DFT results

## TaRu3 [Pm-3m], neutral O interstitial, 32-atom cell
GGA-PBE results
DOS near E_F (about ±0.4 eV): 0.940 states/eV per atom

## C40 NbGe2
GGA-PBE results
ΔE_f: -0.36 eV atom⁻¹
measured: formation enthalpy = -20.8 kcal/mol (298 K)

## In3PAsSb [Cm], (010)-oriented surface, d_slab = 4.4 Å
MACE-MPA-0 (machine-learned potential) results
surface formation energy: 0.38 J/m^2

## ordered BiBr1.5I1.5 [Cm]
PBE+D3(BJ) results
ΔE_f: -0.88 eV atom⁻¹

## TiSi [Cmmm], point defect V(Si)×, Ti-rich limit, 32-atom supercell
GGA-PBEsol results
E_f: 1.03 eV

## ZrSnS4 [P-3m1], point defect As(S) (site 2 of 4), 1-in-24 replacement
PBE+D3(BJ) results
remark: doubtful: the moment doesn't fit the electron count, so bands are partly filled on this k-mesh
net spin magnetisation per cell: 0.755 μB
largest local spin magnetic moment μ_spin: 0.157 μB

## 3R-MoSe2
LDA results
m_e*: 0.61 m₀
measured: MoSe2 (1H monolayer, P63/mmc): electron mass = 0.8 m_e (monolayer, temperature dependence of Shubnikov-de Haas oscillation amplitude)

## TaSTe [I-4m2], point defect Ta(i)×, 24-atom simulation cell, with respect to the elemental phases
r²SCAN results
E_f: -1.07 eV

## Sc2S3 [C2/m], (010)-oriented surface, d_slab = 21.9 Å
r²SCAN+rVV10 results
remark: doubtful: it includes the strain energy of another functional's geometry
surface formation energy: 0.75 J/m^2

## ordered Hf0.25Ti0.75Si2 [C222], point defect Ge(Si) (next to 5 Si and 5 Ti), 1-in-24 replacement
GGA-PBEsol results
DOS near E_F (about ±0.4 eV): 0.361 states/eV per atom

## InGa2Al3Sb6 [C2], (100) surface, 20.0 Å film
GGA-PBE results
E_vac − E_VBM: 4.66 eV

## 4H-SiC [P63mc], point defect P(Si) (site 2 of 2), 1-in-16 replacement
GGA-PBEsol results
a-axis length: 3.078 Å
c: 10.03 Å
⟨d⟩ from the doped site to its 4 NNs: 1.833 Å
relative change in mean atomic volume: -0.552 %

## diamond cubic Sn, point defect V(Sn)×, calculated in a cell of 32 atoms
r²SCAN results
DOS near E_F (about ±0.4 eV): 0.300 states/eV per atom

## Fe2AsCl [P4mm]
GGA-PBEsol results
DOS near E_F (about ±0.2 eV): 0.473 states/eV per atom
mean carrier speed at the Fermi energy: 3.161 10⁵ m/s
spin polarization near E_F: 26.57 %
largest local spin magnetic moment μ_spin: 2.247 μB

## PdMg3 [Pm-3m], (111) surface, 7.2 Å film
GGA-PBEsol results
surface formation energy: 0.92 J/m^2

## tetragonal Zr2Fe, (101)-oriented surface, d_slab = 4.2 Å
GGA-PBEsol results
surface formation energy: 1.88 J/m^2

## Sn2GeSe6 [P-31m]
LDA results
remark: doubtful: it includes the strain energy of another functional's geometry
ΔE_f: -0.25 eV atom⁻¹

## InP, (110) film, about 8 Å thick, with N for the outermost P
PBE0@PBE results
E_vac − E_VBM: 5.66 eV

## HfSiC2 [R3m], (11-20)-oriented surface, d_slab = 8.3 Å
r²SCAN results
average nearest-neighbor distance ⟨d_NN⟩: 1.927 Å
slab thickness between the outermost nuclei: 6.918 Å
minimum nearest-neighbour distance: 1.805 Å

## AgLiS [Cmcm], (100)-oriented surface, d_slab = 6.8 Å
GGA-PBE results
E_vac − E_VBM: 4.85 eV

## SrPd2As2 [I4/mmm], (100)-oriented surface, d_slab = 6.5 Å
r²SCAN results
workfunction: 3.88 eV

## CrZrN2 [P4/mmm], (110)-oriented surface, d_slab = 6.6 Å
GGA-PBEsol results
average nearest-neighbor distance ⟨d_NN⟩: 2.129 Å
slab thickness between the outermost nuclei: 4.530 Å
minimum nearest-neighbour distance: 2.079 Å

## MgH4ZnO4 [P2/m], two-dimensional structure, number of layers: 1
PBE+D3 results
E_vac − E_VBM: 3.89 eV

## VCoSi [Pnma], (010)-oriented surface, d_slab = 7.0 Å
GGA-PBEsol results
DOS near E_F (about ±0.2 eV): 1.258 states/eV per atom